{"compound": "monoclinic NbLaPb2O6", "space_group": "C2/m, no. 12", "system": "+1% biaxial strain parallel to (010), zero out-of-plane strain", "method": "DFT-PBE", "calculated smallest direct gap [eV]": 2.160}
{"compound": "2H beta-GaSe", "system": "(0001) in-plane biaxial strain of -0.75%", "lab value": "unstrained GaSe (P63/mmc): smallest direct gap 1.97 eV (powder, diffuse reflectance)", "method": "r2SCAN0", "calculated smallest direct gap [eV]": 2.873}
{"compound": "cubic MgO", "space_group": "F-43m, no. 216", "lab value": "MgO (Fm-3m): band gap 7.8 eV", "method": "DFT-PBEsol", "calculated smallest direct gap [eV]": 3.508}
{"compound": "tetragonal B5P2As2Sb", "space_group": "I-4m2, no. 119", "method": "DFT-PBE", "calculated smallest direct gap [eV]": 0.362}
{"compound": "tetragonal SnHfSr2O6", "space_group": "I4/m, no. 87", "method": "DFT-PBE", "calculated smallest direct gap [eV]": 3.881}
{"compound": "SnBi2Sb2Te7", "space_group": "P3m1", "system": "+1.6% biaxial strain in the (0001) plane", "method": "PBE0@PBE", "remark": "doubtful: the step to a band edge, which was taken from another method's bands, may not hold here", "calculated smallest direct gap [eV]": 0.681}
{"compound": "tetragonal MoMgO4", "space_group": "I41/amd, no. 141", "lab value": "MoMgO4 (C2/m): band gap 4.97 eV (single crystal, optical absorption edge)", "method": "DFT-HSE06", "calculated smallest direct gap [eV]": 5.111}
{"compound": "orthorhombic SnMg2Se3", "space_group": "Immm, no. 71", "method": "DFT-PBE", "calculated smallest direct gap [eV]": 1.087}
{"compound": "Al4P2AsSb", "space_group": "Pmm2", "system": "at 1.5 GPa", "method": "HSE06@PBE", "calculated smallest direct gap [eV]": 1.314}
{"compound": "rhombohedral ordered In0.5Al1.5O3", "space_group": "R3, no. 146", "system": "(10-10) in-plane biaxial strain of +1.5%", "method": "HSE06@PBE", "calculated smallest direct gap [eV]": 5.329}
{"compound": "trigonal ordered Cs0.5Li0.5S", "space_group": "P3m1, no. 156", "method": "DFT (LDA)", "calculated smallest direct gap [eV]": 0.989}
{"compound": "trigonal Zr2HfO6", "space_group": "P-3m1, no. 164", "system": "at 4 GPa", "method": "GW (G0W0 from PBE)", "calculated smallest direct gap [eV]": 5.124}
{"compound": "rhombohedral Sn2AlLiO6", "space_group": "R3, no. 146", "system": "+2.4% biaxial strain parallel to (0001), zero out-of-plane strain", "method": "HSE06@PBE", "calculated smallest direct gap [eV]": 3.925}
{"compound": "trigonal Al2InSb3", "space_group": "P3m1, no. 156", "method": "DFT-PBE", "calculated smallest direct gap [eV]": 0.438}
{"compound": "Mg4Sn3SiP8", "space_group": "P3m1", "method": "DFT-HSE06", "calculated smallest direct gap [eV]": 0.179}
{"compound": "monoclinic PbPS3", "space_group": "P21/c, no. 14", "lab value": "band gap 2.57 eV", "method": "r2SCANh", "calculated smallest direct gap [eV]": 3.258}